hexagonal yttrium orthoferrite in P6_3/mmc, no. 194, (0001)-plane biaxial strain: +1.5% / SCAN (remark: not the ground state) / magnetization M: 1.00 Bohr magnetons per atom
NiIrCo2As2 in P-62m, no. 189, (0001)-plane biaxial strain: -2% / PBE / atomic volume: 13.2 A^3/atom
W3MoS8 in P-6m2 / GFN1-xTB (tight binding) (remark: doubtful: it relaxed to a cell whose proportions differ from the given one's by over 8%) / computed energy gap: 0.82 eV [measured: Mo0.25W0.75S2 (alloy, P63/mmc): optical gap 1.9 eV (1 layer, reflectance contrast at room temperature)]
PbMgGe2N4 in Cm, no. 8, under 4 GPa pressure / PBE (remark: doubtful) / hole eff. mass (directional harmonic avg.): 0.709 m_e
MoSnSe2Te2 in P3m1, no. 156 / PBE+D3(BJ) / E_f: -0.20 eV/atom
Nb2TaZrN4 in P3m1, no. 156 / PBE (remark: doubtful: it includes the strain energy of another functional's geometry) / E_f: -1.26 eV/atom
Sb2Ga2P3As in Pm, no. 6 / MACE-MPA-0 (machine-learned potential) / atomic volume: 28.0 A^3/atom
PdZrSi2 in Pmn2_1, no. 31 / PBEsol / density of electronic states g(E) within roughly 0.2 eV on either side of the Fermi level: 0.270 states/eV per atom
Zr2HfN3 in P-3m1, no. 164 / WC / density of electronic states g(E) within roughly 0.2 eV on either side of the Fermi level: 0.310 states/eV per atom
InCuCo in P3m1, no. 156, (0001)-plane biaxial strain: -1% / LDA / atomic volume: 13.0 A^3/atom
K5NBr2 in P4/mmm, no. 123, under 2 GPa pressure / PBE+D3 (remark: doubtful) / density of electronic states g(E) within roughly 0.2 eV on either side of the Fermi level: 0.134 states/eV per atom
PbHfSr2O6 in P4/mmm, no. 123 / MACE-MPA-0+D3(BJ) (machine-learned potential) (remark: without LO-TO splitting) / maximum zone-center phonon frequency (no LO-TO splitting): 736 1/cm
TaSi4C5 in R3m, no. 160 / PET-OMat-S (machine-learned potential) / single-crystal elastic constant C44: 77.71 GPa / Hill-averaged Poisson ratio: 0.247 / longitudinal sound velocity v_l (polycrystalline): 8.355 km/s / polycrystalline transverse sound velocity: 4.840 km/s / elastic-constant Debye temperature T_D: 714.0 K
indium(III) nitride, (0001)-plane biaxial strain: +1.5% / PBE / a-axis length: 3.626 Å / c lattice constant: 5.712 Å / mass density: 6.576 g/cm³ / mean nearest-neighbor separation: 2.194 Å / smallest first-neighbour distance of nitrogen: 2.194 Å / distance from N to its farthest first-shell neighbor: 2.196 Å [measured: unstrained InN (hexagonal, P63mc): density 6.88 g/cm³ (298 K); unstrained InN (wurtzite, P63mc): a = 3.54, c = 5.74 Å]
GeSi3 in C2/m, no. 12, -1.5% axial strain in the [100] direction / Tersoff (force field) / atomic volume: 20.5 A^3/atom
W2MoO9 in Cmmm / MACE-MPA-0 (machine-learned potential) / Voigt–Reuss–Hill shear modulus: 94.67 GPa / Hill-averaged Young's modulus: 237.0 GPa / Hill-averaged Poisson ratio: 0.251 / longitudinal sound velocity v_l (polycrystalline): 7.282 km/s / polycrystalline transverse sound velocity: 4.196 km/s / elastic-constant Debye temperature T_D: 554.7 K